First-principles data

Compound	Space group	Case	lab value	Method	Remark	Result
Cu4IrMo	F-43m, cubic	-	-	PET-OMAD-S (machine-learned potential)	-	minimum optical phonon frequency ω_min at the Γ point (imaginary modes negative) 87.90 cm^-1
ClO4Sb2Sc	P4/mmm, tetragonal	-	-	hybrid DFT (HSE06)	-	enthalpy of formation -2.04 eV per atom
Cl5K3Mn	I4/mcm, tetragonal	spins ferromagnetic	-	hybrid DFT (HSE06)	doubtful: it includes the strain energy of another functional's geometry	enthalpy of formation -1.92 eV per atom
B2 CoGa	-	+2.4% uniaxial strain along [001]	unstrained CoGa (Pm-3m): volume = 11.98 Å³/atom (diffraction)	DFT (LDA)	-	volume per atom 11.2 Å³ per atom
Al5As4InP2	P3m1, trigonal	-0.5% biaxial strain in the (0001) plane	-	PBEsol+SOC	-	computed bandgap 0.44 eV
In5Ru6Sn	Cmmm, orthorhombic	+2% biaxial strain in the (001) plane	-	DFT-PBEsol	-	volume per atom 16.5 Å³ per atom
SSeSn	P63mc, hexagonal	+3% biaxial strain in the (0001) plane, other dimensions held	-	GW (G0W0@PBE)	-	computed E_g^dir 1.552 eV
As2CaGe	I-42d, tetragonal	-	-	MACE-MPA-0 (machine-learned potential)	without LO-TO splitting	highest Γ-point phonon frequency 266 cm^-1
CaNb2S6	C2/m, monoclinic	-2% uniaxial strain along [100]	-	N12-SX	-	computed E_g^dir 1.953 eV
GaNa3Te4	I-42m, tetragonal	-	-	hybrid DFT (HSE06)	-	enthalpy of formation -0.45 eV per atom
Fe3Al	Fm-3m	+1.5% uniaxial strain along [110], other dimensions held	unstrained Fe3Al (Fm-3m): saturation moment per atom = 1.3 μB	hybrid DFT (HSE06)	-	net magnetic moment μ 2.01 μB/atom
Ag5ClSe2	C2/m, monoclinic	+0.8% biaxial strain in the (001) plane	-	hybrid DFT (HSE06)	-	computed bandgap 1.64 eV
GeIr2SiSr	I4mm, tetragonal	-	-	hybrid DFT (HSE06)	-	elastic stiffness constant C33 138.9 GPa; elastic stiffness constant C44 87.35 GPa; VRH Poisson's ratio 0.192; isotropic aggregate V_P 4.748 km s⁻¹; transverse wave speed c_T in a polycrystalline solid 2.933 km s⁻¹; θ_D from elastic constants 366.0 K
BaRhPb3	I4mm	-	-	vdW-DF-C09	-	density of electronic states g(E) within roughly 0.2 eV on either side of the Fermi level 0.460 states/eV per atom
NiPtRuSi3	Pm, monoclinic	-	-	DFT (r2SCAN)	-	enthalpy of formation -0.51 eV per atom
CrNb5W4	P4/mmm, tetragonal	-	-	optB88-vdW	-	density of electronic states g(E) within roughly 0.2 eV on either side of the Fermi level 0.714 states/eV per atom
HfO4Ta	P4/nmm, tetragonal	at 10 GPa	-	GAM	doubtful: the average over energy may be far from the value at the Fermi level itself, and can even change the other way	density of electronic states g(E) within roughly 0.4 eV on either side of the Fermi level 0.678 states/eV per atom
CoFe3Ni2Pt2	Pmmm, orthorhombic	-	-	DFT (r2SCAN)	-	computed bandgap 0.00 eV
AlCu2Rh	Pmm2, orthorhombic	-3% biaxial strain in the (001) plane	-	DFT (r2SCAN)	-	lattice parameter a 2.649 Å; unit cell dimension b 7.969 Å; lattice parameter c 4.720 Å; density ρ 8.566 g/cm³; mean nearest-neighbor separation 2.476 Å; minimum first-shell distance around Rh 2.503 Å
chalcopyrite AgAlS2	-	+1.5% shear strain between [110] and [001]	unstrained AgAlS2 (I-42d): band gap = 3.13 eV (single crystal, room-temperature gap)	evGW0@r2SCAN	-	computed E_g^dir 3.422 eV
1T-PtS2	P-3m1	-	-	BEEF-vdW	doubtful: it relaxed to a cell whose proportions differ from the given one's by over 8%	elastic stiffness constant C33 13.89 GPa; elastic stiffness constant C44 4.65 GPa; VRH Poisson's ratio 0.247
ordered Zr0.5Ti0.5Si2	P-1, triclinic	-	-	DFT (r2SCAN)	-	distance from Si to its farthest first-shell neighbor 2.918 Å
Ca8Ni3Pt	Pm	-	-	hybrid DFT (HSE06)	-	computed bandgap 0.00 eV
Mn2P2Zr	I4/mmm, tetragonal	-	-	SevenNet-l3i5 (machine-learned potential)	doubtful: it relaxed to a cell whose proportions differ from the given one's by over 8%	enthalpy of formation -0.87 eV per atom
Hf2OTi	Cc, monoclinic	on the lattice of Hf2ZrO	-	MACE-MPA-0 (machine-learned potential)	-	compression modulus 114 GPa
CHCl3	P63	at 3 GPa	-	HSE06+D3	-	CBM effective mass 1.30 m0
Si2Y	P6/mmm, hexagonal	-	volume = 17.53 Å³/atom (diffraction)	DFT (LDA)	-	volume per atom 18.2 Å³ per atom
As2CuRb5	R-3m, rhombohedral	-	-	MACE-MPA-0 (machine-learned potential)	-	VRH shear modulus G 4.62 GPa; Hill Young's modulus E_H 12.58 GPa; elastic stiffness constant C11 27.16 GPa; elastic stiffness constant C12 12.03 GPa; elastic stiffness constant C13 5.13 GPa; elastic stiffness constant C33 37.43 GPa
C26H10F4S4	P21/c	at 0.5 GPa	-	r2SCAN+D3(BJ)	-	lattice parameter a 3.728 Å; unit cell dimension b 12.30 Å; lattice parameter c 21.11 Å; density ρ 1.830 g/cm³; mean nearest-neighbor separation 1.270 Å; minimum first-shell distance around S 1.703 Å
Ca2Ni11PdTa2	I4/mmm, tetragonal	-	-	DFT-PBEsol	-	density of electronic states g(E) within roughly 0.4 eV on either side of the Fermi level 0.864 states/eV per atom
Zr2Nb4TaMoGe4	I4mm	-	-	DFT (r2SCAN)	-	density of electronic states g(E) within roughly 0.4 eV on either side of the Fermi level 0.533 states/eV per atom; elastic stiffness constant C11 358.3 GPa; elastic stiffness constant C12 46.49 GPa; elastic stiffness constant C13 99.04 GPa; elastic stiffness constant C33 341.5 GPa; elastic stiffness constant C44 55.79 GPa
CuMnRbTe2	I-4m2, tetragonal	-	-	hybrid DFT (HSE06)	-	lattice parameter a 4.412 Å; lattice parameter c 15.43 Å; density ρ 5.077 g/cm³; mean nearest-neighbor separation 2.961 Å; minimum first-shell distance around Mn 2.744 Å; distance from Mn to its farthest first-shell neighbor 3.120 Å